Computed values

[PET-OMAD-S (machine-learned potential)] LiAlGe (F-43m, #216): longitudinal speed of sound in a polycrystal = 5.900 km/s, transverse speed of sound in a polycrystal = 3.613 km/s, elastic Debye temperature = 456.5 K
[HSE06] Cs2KIrBr6 (Fm-3m, #225): energy of formation = -1.39 eV/atom
[PET-OMAD-S (machine-learned potential)] SrCa4CdS6 (C2/m, #12), cell parameters taken from SrCa4CdSe6 (remark: without LO-TO splitting): top optical phonon = 228 cm-1
[PBEsol] RuIrCu (P4/nmm, #129): resistivity times mean free path, ρλ (in the basal plane) = 5.745 10⁻¹⁶ Ω m², resistivity times mean free path, ρλ (along c) = 12.02 10⁻¹⁶ Ω m², Poisson's ratio (Hill average) = 0.268, longitudinal speed of sound in a polycrystal = 5.572 km/s, transverse speed of sound in a polycrystal = 3.139 km/s, elastic Debye temperature = 442.1 K
[PET-OMat-S (machine-learned potential)] SnGe4 (R3m), +0.8% uniaxial strain along [0001]: volume = 26.6 Å³/atom
[LDA] YHCl2 (P6_3/mmc, #194), cell parameters taken from LaHCl2: computed smallest direct gap = 3.535 eV
[PBEsol] CaRuIrAs2 (I-4m2, #119) (remark: without LO-TO splitting): top optical phonon = 259 cm-1
[r²SCAN] fluorite-type nickel disilicide, +3% uniaxial strain parallel to [110]: computed band gap = 0.00 eV
[N12] Mo5As2P3 (P-6m2, #187): density of states within about 0.2 eV of the Fermi level = 0.438 states/eV per atom
[optB88-vdW] Au4ZnGe2 (P4/mmm, #123): density of states within about 0.2 eV of the Fermi level = 0.220 states/eV per atom
[HSE06+BSE] wurtzite GaN (P63mc): refractive index at 589 nm with excitons = 2.461; vs expt.: refractive index 2.33 (hexagonal, at 1240 nm, at 1 eV)
[PBEsol] LiSe (Cmce, #64): density = 3.913 g/cm³, mean distance to the nearest neighbour = 2.561 Å, lattice constant a = 7.494 Å, lattice constant b = 7.463 Å, lattice constant c = 5.215 Å, mean distance from the Li site to its 6 nearest neighbours = 2.751 Å
[PBEsol] LuTa2Ru3 (P4/mmm, #123): density of states within about 0.2 eV of the Fermi level = 0.764 states/eV per atom, shear modulus (Hill average) = 72.13 GPa, Young's modulus (Hill average) = 193.9 GPa, elastic constant C11 = 306.5 GPa, elastic constant C12 = 174.9 GPa, elastic constant C13 = 166.1 GPa
[r²SCAN] Li2CdGeSe2Te2 (Fmm2, #42) (remark: without LO-TO splitting): top optical phonon = 362 cm-1
[vdW-DF-cx] W2IrCo (I4/mmm): lowest optical phonon at the zone centre (negative if imaginary) = 135.3 cm⁻¹
[DD-RSH-CAM+SOC] kesterite CdAg2SnS4: computed band gap = 1.82 eV
[HSE06+D3] trigonal selenium: lattice constant a = 4.568 Å, lattice constant c = 4.899 Å, density = 4.442 g/cm³, mean distance to the nearest neighbour = 2.349 Å, shortest distance from Se to its first shell of neighbours = 2.349 Å, longest distance from Se to its first shell of neighbours = 2.349 Å; vs expt.: a = 4.364 Å (300 K), density 4.8 g/cm³ (grey, 298 K)
[r²SCAN] CsCuAlF6 (C2, #5), cell parameters taken from CsAgAlF6 (remark: without LO-TO splitting): top optical phonon = 618 cm-1
[PBEsol] MoSi2C3 (P6_3mc, #186): elastic constant C33 = 497.9 GPa, elastic constant C44 = 100.7 GPa, Poisson's ratio (Hill average) = 0.256, longitudinal speed of sound in a polycrystal = 9.224 km/s, transverse speed of sound in a polycrystal = 5.281 km/s, elastic Debye temperature = 783.5 K
[rigid-ion Morse (force field)] BCT-zinc oxide, +2.4% uniaxial strain parallel to [001]: volume = 12.1 Å³/atom; vs expt.: unstrained ZnO (P63mc): volume 11.90 Å³/atom (293 K, diffraction)
[sX-LDA] ScPtLi2 (P4/mmm, #123), at 10 GPa: computed band gap = 0.00 eV
[PET-MAD-S 1.6+D3(BJ) (machine-learned potential)] PtCl3I (C2/m), +1.2% biaxial strain in the (001) plane (remark: without LO-TO splitting): top optical phonon = 329 cm-1
[LDA] Al3PAsSb (P3m1, #156): computed smallest direct gap = 0.544 eV
[SCAN] WTaRuNi (Pmmm, #47): volume = 14.0 Å³/atom
[HSE06] La2InGa (P4/mmm, #123): density of states within about 0.2 eV of the Fermi level = 0.413 states/eV per atom, mean Fermi velocity = 4.309 10⁵ m/s
[PET-OMat-S+D3(BJ) (machine-learned potential)] CdZn5Te6 (R3m): bulk modulus = 47 GPa
[r²SCAN] SnGe3 (R3m, #160), under biaxial strain of +1% in the (0001) plane: volume = 26.3 Å³/atom
[r2SCAN+D3(BJ)-ATM] RhAsTe (P2_13, #198): computed smallest direct gap = 1.102 eV
[AM05] InAsSSe3 (P1, #1): energy of formation = -0.17 eV/atom
[TPSS] Zr3Bi (P63/mmc): energy of formation = -0.24 eV/atom
[PET-OMat-S (machine-learned potential)] TiTa5C6 (P-3m1, #164) (remark: without LO-TO splitting): top optical phonon = 667 cm-1
[HSE06+D3(BJ)] Re2S3Te (Pm, #6): bulk modulus = 68 GPa